DFT results

| formula | symmetry | case | theory | remark | calculated band gap [eV] | experimental value |
|---|---|---|---|---|---|---|
| ScAlBN<sub>3</sub> | #156 | in the unit cell of GaAlBN<sub>3</sub> | revTPSS | - | 2.20 | - |
| LiAsF<sub>6</sub> | #148 | - | PBE0@PBE | - | 9.02 | - |
| Ge<sub>3</sub>SiO<sub>8</sub> | #5 | biaxially strained by +2% in the (001) plane | HSE06@PBE | - | 5.74 | - |
| tetragonal BaTiO3 | P4mm | - | HSE06 | - | 3.23 | band gap = 3.25 eV |
| Al<sub>2</sub>PAs | #160 | in the unit cell of Ga<sub>2</sub>PAs | HSE06+D3(BJ) | - | 2.04 | - |
| ZnCl<sub>2</sub> | #166 | - | revPBE+U | - | 4.33 | - |
| PbSi<sub>2</sub>C<sub>2</sub>Sn | #156 | in the unit cell of GeSi<sub>2</sub>C<sub>2</sub>Sn | PBE | - | 0.00 | - |
| Ni3Cu3Sn2 | Pm | +3% biaxial strain in the (001) plane | LDA | - | 0.00 | - |
| K2AgFeF6 | Fm-3m | +2% uniaxial strain along [111] | LDA+U | not the ground state | 1.32 | - |
| HfZr<sub>3</sub>O<sub>8</sub> | #65 | - | HSE06 | - | 5.35 | - |
| BN | #42 | biaxially strained by -1.2% in the (010) plane | GFN1-xTB (tight binding) | - | 3.88 | unstrained BN (hexagonal, P63/mmc): band gap = 6.4 eV (approximate) |
| GeSb2Se4 | I-4m2 | at 1.5 GPa | LDA | - | 0.00 | - |
| B2NP | R3m | +1% biaxial strain in the (0001) plane | HSE06@PBE | - | 1.32 | - |
| m-HfO<sub>2</sub> | - | - | HSE06@PBE | - | 5.90 | band gap = 5.8 eV (monoclinic) |
| In3AlN4 | Pm | +1.5% biaxial strain in the (100) plane, other dimensions held | PBE0@PBE | - | 1.88 | - |
| W<sub>3</sub>N<sub>8</sub> | #65 | biaxially strained by -1% in the (100) plane | PBE | - | 0.00 | - |
| HfMoCo<sub>2</sub>Si<sub>2</sub> | #31 | in the unit cell of TiMoCo<sub>2</sub>Si<sub>2</sub> | PBE | - | 0.00 | - |
| Ga<sub>3</sub>AlO<sub>6</sub> | #8 | biaxially strained by -1.5% in the (010) plane | HSE06@PBE | - | 4.65 | Al0.5Ga1.5O3 (alloy, monoclinic beta, C2/m): band gap = 5.15 eV (film, XPS energy loss onset) |
| cristobalite-type BAsO<sub>4</sub> | #82 | biaxially strained by +2% in the (110) plane | revPBE+D3(BJ) | - | 4.61 | - |
| CdPbSe<sub>2</sub> | #123 | at 4 GPa | WC | - | 0.00 | - |
| cubic perovskite SrZrO<sub>3</sub> | - | - | HSE06 | - | 4.92 | - |
| Lu<sub>2</sub>Ru<sub>2</sub>GeSi | #31 | - | LAK | - | 0.00 | - |
| Mg2CdZnO4 | P4/mmm | at 3 GPa | PBE | - | 0.18 | - |
| cubic perovskite PbMoO3 | Pm-3m | at 2 GPa | PBE | - | 0.00 | - |